Simulation summary

Q: What does revPBE give for NaLiTaNbO6 (R3)?
A: The hole effective mass m_h* harmonically averaged over directions is 3.081 m₀ and the energy of mixing ΔE_mix (reference states: Li2TaNbO6 and Na2TaNbO6, both in space group R3) is 16.06 meV atom⁻¹.

Q: What does r²SCAN+D4 give for zinc-blende ZnS (No. 216)?
A: The calculated direct band gap is 2.719 eV.
Measurements on it find a band gap of 3.8 eV (cubic, single crystal).

Q: What does PBE give for a neutral missing Si atom (site 2 of 2) in NbTi3Si4 (No. 47) (32-atom cell, from the pure elements) (remark: doubtful: it includes the strain energy of another functional's geometry)?
A: The E_form is 1.90 eV.

Q: What does PBEsol give for tetragonal BaFe2As2?
A: The unit-cell parameter a is 3.901 angstrom, the cell parameter along the c axis is 12.35 angstrom, the D_calc is 7.047 g/cm3, the mean nearest-neighbor separation is 2.499 angstrom and the shortest interatomic contact is 2.288 angstrom.
Measurements on it find a = 3.961, c = 13.02 Å (293 K, diffraction).

Task: estimate the r2SCAN result for a Se-for-N substitution (next to 2 Ru and 4 V) in VRuN (No. 119) (1 in 10).
Answer: unit-cell parameter a 4.096 angstrom, cell parameter along the c axis 8.128 angstrom, average bond length at the dopant site (6 nearest neighbors) 2.389 angstrom and change in average atomic volume 4.850 %

Q: What does r2SCAN give for TaVNb4N6 (No. 189)?
A: The D_calc is 9.063 g/cm3, the mean nearest-neighbor separation is 2.185 angstrom, the unit-cell parameter a is 5.060 angstrom, the cell parameter along the c axis is 5.681 angstrom, the mean bond length at the Ta site for 6-fold coordination is 2.195 angstrom and the mean bond length at the V site for 6-fold coordination is 2.165 angstrom.

Q: What does PBE give for the (10-10) surface of BaCP2 (R-3m) (4.5 Å film)?
A: The calculated direct band gap is 1.459 eV.

Q: What does HSE06 give for the (11-20) surface of Zn2SeTe (R3m) (6.2 Å film)?
A: The E_vac − E_CBM is 3.39 eV.

Task: estimate the PBE+D2 result for Cd2AsCl (No. 160) (under +2.4% of biaxial strain in the (0001) plane (on the ordered crystal's own axes)).
Answer: calculated energy gap between occupied and unoccupied states 0.000 eV

Task: estimate the PW91 result for Pd3PtHg2Te6 (No. 12).
Answer: cell volume per atom 25.6 Å³ per atom

Q: What does optB88-vdW give for alpha-Bi (11-20) (9.2 Å film) (remark: doubtful: it includes the strain energy of another functional's geometry)?
A: The surface formation energy is 0.49 J/m^2.
In the lab, Bi (phase not stated) shows a mean surface energy of 0.501 J/m² (509 to 518 K).

Q: What does r2SCAN give for SnGeSb2Te5 (010) (No. 8) (6.2 Å film)?
A: The surface formation energy is 0.10 J/m^2.

Q: What does PBE give for a sheet of Al5GaSe3S3?
A: The mixing enthalpy ΔH_mix with respect to Ga2SeS and Al2SeS in the same 2D structure is 4.749 meV atom⁻¹.

Task: estimate the PBE result for Si substituting for Ga (site 4 of 4) in Ga4Al4P3As5 (Pm) (1 in 8) (remark: doubtful: it includes the strain energy of another functional's geometry).
Answer: substitution energy 1.34 eV

Q: What does PBE give for the (110) surface of rock-salt LiCl (Fm-3m) (14.3 Å film)?
A: The E_vac − E_CBM is 1.55 eV.

Q: What does PBEsol give for MgZnO2 (R-3m)?
A: The unit-cell parameter a is 3.006 angstrom and the cell parameter along the c axis is 14.61 angstrom.

Q: What does PBE give for the (11-20) surface of FeNiTe2 (P-3m1) (5.8 Å film) (remark: doubtful: it includes the strain energy of another functional's geometry)?
A: The surface formation energy is 0.70 J/m^2.

Task: estimate the LAK result for a neutral Nb-on-Ta antisite (site 1 of 2) in ordered Ta0.75Nb0.25C (No. 47) (32-atom cell).
Answer: near-Fermi-level density of states (DOS, window half-width ≈ 0.4 eV) 0.293 states/eV per atom

Task: estimate the PBE result for Cd2HgTe3 (No. 119).
Answer: cell volume per atom 36.5 Å³ per atom

Q: What does PBEsol give for an As-for-Sb substitution in pyrite-type AuSb2 (1 in 16)?
A: The substitution energy is 0.22 eV.

Task: estimate the r²SCAN+D3(BJ)-ATM result for a sheet of ordered In0.5Ga0.5Te (No. 186) (2 layers).
Answer: hole effective mass m_h* harmonically averaged over directions 1.395 m₀

Q: What does PBE give for YScAlInN4 (Pmm2)?
A: The electron effective mass is 0.68 m₀.

Task: estimate the revPBE result for Pt5Rh3 (No. 139).
Answer: calculated bandgap 0.00 eV

Q: What does rev-vdW-DF2 give for a sheet of PtPdSe2S2 (No. 7) (2 layers)?
A: The mean nearest-neighbor separation is 2.305 angstrom, the thickness between the outermost atoms is 5.229 angstrom and the average layer-to-layer distance is 3.751 angstrom.